* Pt8In2P (P4/mmm): optB88-vdW density of states within about 0.4 eV of the Fermi level 0.471 states/eV per atom
* NbNi₂TiZn₂ (P-3m1), (10-10) surface, 14.7 Å thin film: N12 work function 4.42 eV
* Ir₃Ni₃Zr₂ (Pmmm), iron-for-iridium substitution (Fe_{Ir}) (site 3 of 3), 16.7% Fe doping: r²SCAN density of states within about 0.4 eV of the Fermi level 0.515 states/eV per atom, spin polarisation near the Fermi level -29.07 %, net spin moment of the cell 5.282 μB, largest spin moment on one atom 2.843 μB
* AgLa₂Mg₄Pt (Amm2), neutral missing magnesium atom (v_{Mg}) (next to 2 Ag, 5 La, 4 Mg and 1 Pt), 32-atom supercell, referenced to the pure elements: GGA-PBEsol formation energy 1.54 eV
* ordered GeS₀.₂₅Se₀.₇₅ (P2₁/m): rVV10 computed band gap 0.94 eV [expt.: GeS0.25Se0.75 (alloy, Pnma): band gap = 1.27 eV (nanostructure, diffuse reflectance)]
* Cd4HgTeSSe3 (Pm): PET-OMAD-S+D3(BJ) (machine-learned potential) formation energy -0.39 eV per atom
* Au₂PdSn₂ (C2/c): PET-OMat-S (machine-learned potential) formation energy -0.24 eV per atom
* SrTeO4 (P2/c), (001) surface, 10.6 Å film: HSE computed band gap 3.95 eV
* Zr3Ti2Ag (P4/mmm): EAM (force field) (remark: without LO-TO splitting) highest zone-center phonon frequency 245 cm⁻¹
* Hf₂S₈SnZr (Pm), freestanding sheet, 2L: r²SCAN+D3(BJ) mean electron effective mass 0.34 electron masses
* CaRu₂S₆ (P-31m): SOGGA (remark: doubtful: it includes the strain energy of another functional's geometry) formation energy -0.65 eV per atom
* Ca2AuGa (Amm2): GGA-PBEsol density of states within about 0.2 eV of the Fermi level 0.807 states/eV per atom, mean Fermi velocity 4.162 10⁵ m/s
* FeNi₂Pt (P4/mmm), palladium-for-nickel substitution (Pd_{Ni}), 1-in-16 replacement: GGA-PBEsol substitution energy 0.23 eV
* MoN₃Ta₂ (P-62m), neutral missing molybdenum atom (v_{Mo}), 36-atom supercell: HISS density of states within about 0.4 eV of the Fermi level 0.185 states/eV per atom
* Si₂Ta (P3₁12), iridium-for-silicon substitution (Ir_{Si}), 1-in-18 replacement: GGA-PBEsol density of states within about 0.4 eV of the Fermi level 0.361 states/eV per atom
* zircon-type O₄VYb, (110) surface, 9.9 Å thin film: GGA-PBEsol (remark: doubtful; 4f levels left out) ionization potential 7.68 eV